Computed values

monoclinic KAgHgS2 (#12), -3% isotropic strain within the (010) plane; r2SCAN; atomic volume 25.7 Å³/atom
orthorhombic MgCdZn3Se5 (#44); PET-MAD-S 1.6 (machine-learned potential); atomic volume 24.6 Å³/atom
trigonal Sr2CdZnO2S2 (#156); SCAN+rVV10; atomic volume 20.1 Å³/atom
tetragonal Mn2Fe3Pt2Ni3 (#123); PET-OMat-S (machine-learned potential); atomic volume 12.8 Å³/atom
orthorhombic Sc3Ni (#63), -1.5% isotropic strain within the (001) plane; MACE-MPA-0 (machine-learned potential); atomic volume 20.3 Å³/atom
rhombohedral Y5SeP4 (#166); PET-MAD-S 1.6 (machine-learned potential); atomic volume 23.3 Å³/atom
monoclinic La3Ni4Ga2 (#12); MACE-MPA-0 (machine-learned potential); atomic volume 19.8 Å³/atom [measured: volume = 19.89 Å³/atom (diffraction)]
tetragonal Sr2CaAl7 (#115); r2SCAN; atomic volume 24.6 Å³/atom
rhombohedral La3SO3 (#148); r2SCAN; atomic volume 21.0 Å³/atom
tetragonal xenon dibromide (#139); rVV10; atomic volume 43.4 Å³/atom
orthorhombic Mg2CdSnO4 (#44); r2SCAN; atomic volume 16.2 Å³/atom
NaBCl4 (Cmcm); LDA; atomic volume 21.7 Å³/atom
HfIr8 (I4/mmm); PBEsol; atomic volume 14.6 Å³/atom
triclinic Al5GaAs5Se (#1); HSE06; atomic volume 18.4 Å³/atom
tetragonal HgIrLi2 (#139); PBEsol; atomic volume 14.6 Å³/atom
orthorhombic PtAu2Ag4 (#65); EAM (force field); atomic volume 16.6 Å³/atom
orthorhombic WNbRe2Te8 (#44); rev-vdW-DF2; atomic volume 25.6 Å³/atom
trigonal Ga5Al3Se7S (#156), external pressure of 0.5 GPa; HSE06+D3; atomic volume 24.2 Å³/atom
rhombohedral LaInS2 (#166); TM; atomic volume 28.2 Å³/atom
Pd2Pt2Al (I4/mmm), +1% uniaxial strain along [100]; PBEsol; atomic volume 14.5 Å³/atom
monoclinic Cd4Hg2SeTe5 (#8); PBEsol; atomic volume 33.3 Å³/atom
tetragonal Zr2Pd2Sn (#127); PBEsol; atomic volume 18.9 Å³/atom
cubic NbCo7 (#225); PBEsol; atomic volume 11.2 Å³/atom
tetragonal PoCl2 (#123), initialized in the P4/mmm phase; PBEsol+SOC; atomic volume 28.3 Å³/atom [measured: PoCl2 (Pmmm): volume = 23.77 Å³/atom (diffraction)]
rhombohedral Ba2Ir3Pt (#166); r2SCAN; atomic volume 20.5 Å³/atom
orthorhombic MgHfZnCd (#47); PET-OMAD-S (machine-learned potential); atomic volume 18.8 Å³/atom
rhombohedral B6Bi (#166); PBEsol+D3(BJ); atomic volume 10.4 Å³/atom
CTe2 (Pa-3); SCAN+rVV10; atomic volume 34.9 Å³/atom
orthorhombic CaInCuS3 (#63); MACE-MPA-0 (machine-learned potential); atomic volume 20.1 Å³/atom
triclinic TlC4O2F2 (#2), uniaxially strained by -1.5% along [010]; PBEsol; atomic volume 13.7 Å³/atom [measured: unstrained TlC4O2F2 (P-1): volume = 13.59 Å³/atom (293 K, diffraction)]
trigonal Zr2VS4Se2 (#156), external pressure of 2 GPa; r²SCAN+D3(BJ); atomic volume 21.3 Å³/atom
orthorhombic C5H5BrClN (#29), external pressure of 1 GPa; rVV10; atomic volume 11.6 Å³/atom [measured: C5H5BrClN (Pca21) at ambient pressure: volume = 12.89 Å³/atom (297 K, diffraction)]